Formula; Symmetry; Case; Method; Remark; Result; expt.
NbWPt2; Pmmm; -; AM05; -; ΔE_f -0.44 eV per atom; -
PbCaF6; Fm-3m; at 2 GPa; BLYP; -; V/N 20.5 Å3/atom; -
chalcopyrite AlAgSe2; I-42d; -; r2SCAN; -; "mean electronic dielectric constant ε_∞ 6.099; zero-frequency electronic refractive index (directional average) 2.470"; refractive index = 2.47 (chalcopyrite)
PdRh3Ca2; R-3m; on the lattice of Ca2Rh3Ni; PBEsol; -; wavenumber of the lowest-lying optical phonon at the Brillouin zone centre (negative if imaginary) 92.19 cm^-1; -
C40 CrSi2; -; -1% biaxial strain in the (0001) plane; r2SCAN; -; "wavenumber of the lowest-lying optical phonon at the Brillouin zone centre (negative if imaginary) 211.6 cm^-1; directionally averaged lattice thermal conductivity κ_L at room temperature 31.87 W/m·K; lattice thermal conductivity κ_⊥ (normal to c) at room temperature 30.00 W/m·K; phonon thermal conductivity along the c-axis at room temperature 35.60 W/m·K; κ_l,avg (300 K, no isotope scattering) 34.36 W/m·K"; unstrained CrSi2 (P6222): thermal conductivity = 10.2 W/(m K) (300 K, bulk sample), thermal conductivity = 10.5 W/(m K) (single crystal, in the basal plane, 300 K, less the electrons' part), thermal conductivity = 14.5 W/(m K) (single crystal, along c, 300 K, less the electrons' part)
NiNO2F6; Cmmm; at 1.5 GPa; rVV10; -; magnetic moment per atom 0.10 μB per atom; -
Zn3V; Pm-3m; -; SevenNet-0 (machine-learned potential); -; V/N 14.1 Å3/atom; volume = 14.24 Å³/atom (diffraction)
BiYK2SeS3; Pm; -; r2SCAN; doubtful; harmonic mean of the directional hole effective masses 0.657 mₑ; -
TiSe; P-6m2; -; r2SCAN+rVV10; -; "N(E) within ~0.2 eV of E_F 0.192 states/eV per atom; avg. Fermi velocity v_F 2.256 10⁵ m/s"; -
ordered Mg0.2Zn0.8Se0.2Te0.8; Imm2; -; r2SCAN+D3(BJ); -; "mean electronic dielectric constant ε_∞ 6.955; zero-frequency electronic refractive index (directional average) 2.637"; -
Ag4SnSb; P4/mmm; -; LDA; -; wavenumber of the lowest-lying optical phonon at the Brillouin zone centre (negative if imaginary) 53.72 cm^-1; -
PtCu2; C2/m; -; PBEsol; -; V/N 12.7 Å3/atom; -
ordered In0.25Ga0.75P0.75Sb0.25; P3m1; -1.6% biaxial strain in the (11-20) plane; r2SCAN; -; wavenumber of the lowest-lying optical phonon at the Brillouin zone centre (negative if imaginary) 42.94 cm^-1; -
TiBr2; R3m; -; PET-OMat-S+D3(BJ) (machine-learned potential); without LO-TO splitting; highest optical phonon frequency at Γ 319 cm^-1; -
ordered Zn1.5Cd0.5BiPN4; P1; on the lattice of Zn3CdIn2P2N8; HISS; -; theoretical direct gap E_g,dir 2.929 eV; -
Ga2Sc6N; Fm-3m; +1% biaxial strain in the (001) plane; HSE06; -; N(E) within ~0.2 eV of E_F 0.783 states/eV per atom; -
Ga2CuLiSe4; I-4; -0.75% uniaxial strain along [110]; HSE06; -; theoretical direct gap E_g,dir 2.131 eV; -
Ir2CoScB2; Cccm; +1% biaxial strain in the (010) plane; PBEsol; -; V/N 12.0 Å3/atom; -
Au4Nb; I4/m; -; PBEsol+DMFT; -; "maximum PM-phase persistent d-shell moment 0.473 μB; largest instantaneous d-electron local moment 1.846 μB; quasiparticle mass renormalisation 1.244"; -
SnInNi; I4/mmm; on the lattice of NiAuSn; HSE12s; -; theoretical band gap E_g 0.00 eV; -
Ta4Ni3; P6/mmm; -; PBEsol; -; wavenumber of the lowest-lying optical phonon at the Brillouin zone centre (negative if imaginary) 94.98 cm^-1; -
InScLuMg; F-43m; on the lattice of MgLaScIn; PBEsol; -; "N(E) within ~0.2 eV of E_F 0.846 states/eV per atom; avg. Fermi velocity v_F 3.095 10⁵ m/s; Drude plasma energy ħω_p averaged over directions 3.145 eV; orientation-averaged ρλ product 18.08 10⁻¹⁶ Ω m²"; -
TaBiSrBaO6; Cm; -; SevenNet-0 (machine-learned potential); without LO-TO splitting; highest optical phonon frequency at Γ 732 cm^-1; -
rutile SnO2; P42/mnm; -; PET-OMAD-S (machine-learned potential); -; "modulus of rigidity (Hill average) 47.96 GPa; Hill Young's modulus E_H 132.3 GPa; highest zone-center phonon frequency of the computed cell 723.4 cm^-1; isotropic Poisson ratio (VRH) 0.379; longitudinal wave velocity of the polycrystalline aggregate 5.996 km/s; polycrystalline transverse sound velocity 2.646 km/s"; shear modulus = 101.67 GPa (rutile, 298 K, Hill average from single-crystal constants, ultrasonic pulse), Young's modulus = 262 GPa (single crystal, Voigt-Reuss-Hill average of ultrasonic elastic constants), Poisson's ratio = 0.291 (polycrystal, 293 K), longitudinal speed of sound = 7.062 km/s (rutile, 298 K, Hill average from single-crystal constants, ultrasonic pulse), transverse speed of sound = 3.4 km/s (cassiterite, mean value for mineral)
V2W2CN3; Cmmm; -; r2SCAN+rVV10; -; V/N 9.5 Å3/atom; -
TlLi2NO4; I-42m; -; r2SCAN; -; "wavenumber of the lowest-lying optical phonon at the Brillouin zone centre (negative if imaginary) 47.84 cm^-1; mean electronic dielectric constant ε_∞ 3.840; zero-frequency electronic refractive index (directional average) 1.960; birefringence Δn (n_e − n_o) -0.002"; -
Pt5Mo; P-62m; -; AM05; -; theoretical band gap E_g 0.00 eV; -
Pb3SnIn4; C222; -; MACE-MPA-0 (machine-learned potential); -; "polycrystalline transverse sound velocity 0.836 km/s; θ_D from the mean sound velocity 91.75 K"; -
AgCuHgSnTe4; I-4; -; LDA; -; bulk modulus 52 GPa; -
VCr3Se5S; P1; -; MACE-MPA-0 (machine-learned potential); -; bulk modulus 56 GPa; -
K2TeSOF4; Cm; -; PBEsol; -; ΔE_f -1.85 eV per atom; -
Nb2SnO6; C2/c; -4.5% biaxial strain in the (001) plane; r2SCAN; -; "maximum first-shell Sn–neighbour separation r_max 2.398 angstrom; ε_⊥ (normal to the (001) plane) 3.958 %"; -